Computed values

| Formula | Space group | System | lab value | Functional | Remark | Highest-frequency Γ mode without LO–TO splitting [1/cm] |
|---|---|---|---|---|---|---|
| WRb2F4Cl2 | P4/mmm, No. 123 | - | - | PET-MAD-S 1.6 (machine-learned potential) | doubtful: it relaxed to a cell whose proportions differ from the given one's by over 8%; without LO-TO splitting | 588 |
| rhombohedral Sb | R-3m | +2% biaxial strain in the (0001) plane | Sb (R-3m): highest zone-centre phonon = 150 cm⁻¹ (at room temperature, by Raman spectroscopy, on crystalline antimony of 99.999% purity) | GGA-PBEsol | without LO-TO splitting | 130 |
| TaGaBa2O6 | P4/mmm, No. 123 | - | - | GGA-PBE | without LO-TO splitting | 680 |
| PbCl2 (plumbous chloride) | - | sheet | - | GGA-PBEsol | without LO-TO splitting | 186 |
| In2SeS | P-6m2, No. 187 | - | - | PET-MAD-S 1.6+D3(BJ) (machine-learned potential) | without LO-TO splitting | 285 |
| Ca2OF2 | Cmmm, No. 65 | - | - | SevenNet-l3i5 (machine-learned potential) | without LO-TO splitting | 556 |
| TiSi | Cmmm | - | - | DFT-LDA | without LO-TO splitting | 370 |
| Zn6Cd2S7Se | Cm, No. 8 | - | - | PET-MAD-S 1.6 (machine-learned potential) | without LO-TO splitting | 334 |
| α-dilithium oxide | - | +1.2% (110) biaxial strain | unstrained Li2O (antifluorite, Fm-3m): highest zone-centre phonon = 520 cm⁻¹ (powder, Raman spectroscopy) | PET-MAD-S 1.6 (machine-learned potential) | without LO-TO splitting | 560 |
| ZrGe2N4 | R3m | - | - | PET-MAD-S 1.6 (machine-learned potential) | without LO-TO splitting | 895 |
| Cu5AuBr6 | P3m1, No. 156 | - | - | SevenNet-0 (machine-learned potential) | without LO-TO splitting | 201 |
| Sn3Se2Te | P-3m1 | - | - | SevenNet-0 (machine-learned potential) | without LO-TO splitting | 161 |
| Mn4CuMgO8 | F-43m, No. 216 | - | - | CHGNet 0.3.0 (machine-learned potential) | without LO-TO splitting | 531 |
| AlGa3InP5 | R3m, No. 160 | +1.5% (0001) biaxial strain | - | r2SCAN meta-GGA | without LO-TO splitting | 453 |
| Al3PAs2 | I-4m2, No. 119 | under uniaxial strain of +2.25% in the [100] direction | - | DFT-LDA | without LO-TO splitting | 420 |
| CrZrN2 | P4/mmm, No. 123 | in the unit cell of ZrTiN2 | - | GGA-PBEsol | without LO-TO splitting | 564 |
| Na3As | Fm-3m | - | - | GGA-PBEsol | without LO-TO splitting | 176 |
| TiHfSi4 | Amm2, No. 38 | - | - | SevenNet-0 (machine-learned potential) | without LO-TO splitting | 359 |
| La2YLuO6 | P3m1 | - | - | GGA-PBE | without LO-TO splitting | 526 |
| NbTaSb2O10 | Pm, No. 6 | - | - | PET-OMAD-S (machine-learned potential) | without LO-TO splitting | 958 |
| Li3NaH8N4 | C2, No. 5 | at 3 GPa | - | GGA-PBEsol | without LO-TO splitting | 3406 |
| WTi | Cmmm, No. 65 | +2% (001) biaxial strain | - | revPBE | without LO-TO splitting | 229 |
| Al5GaAs6 | P3m1, No. 156 | - | - | GGA-PBE | without LO-TO splitting | 375 |
| GaSe | - | sheet, +1.6% biaxial strain in its plane | - | GGA-PBEsol | without LO-TO splitting | 306 |
| polar orthorhombic zirconium(IV) oxide | - | - | ZrO2 (monoclinic, P21/c): highest zone-centre phonon = 757 cm⁻¹ (highest Raman-active mode, Raman spectroscopy) | rigid-ion Morse (force field) | without LO-TO splitting | 890 |
| AuLi2AsS4 | P-42m | - | - | SevenNet-l3i5 (machine-learned potential) | without LO-TO splitting | 338 |
| NiCo2Mn3 | P4/mmm, No. 123 | - | - | SevenNet-l3i5 (machine-learned potential) | without LO-TO splitting | 227 |
| B1 common salt | - | ε = +3% along [111], all other strain components zero | NaCl (Fm-3m): highest zone-centre phonon = 164 cm⁻¹ (film, far-infrared transmission) | GGA-PBEsol | without LO-TO splitting | 161 |
| Al2CuRh | P4/mmm, No. 123 | +1% (001) biaxial strain | - | PET-OMAD-S (machine-learned potential) | without LO-TO splitting | 366 |
| Al2PtCo2Ni | P-4m2, No. 115 | - | - | EAM (force field) | doubtful: it relaxed to a cell whose proportions differ from the given one's by over 8%; without LO-TO splitting | 371 |
| Ge2Sb2S2Te3 | Cm, No. 8 | - | - | SevenNet-0 (machine-learned potential) | without LO-TO splitting | 257 |
| Cd2HgZnSe4 | Cm | - | - | GGA-PBE | without LO-TO splitting | 194 |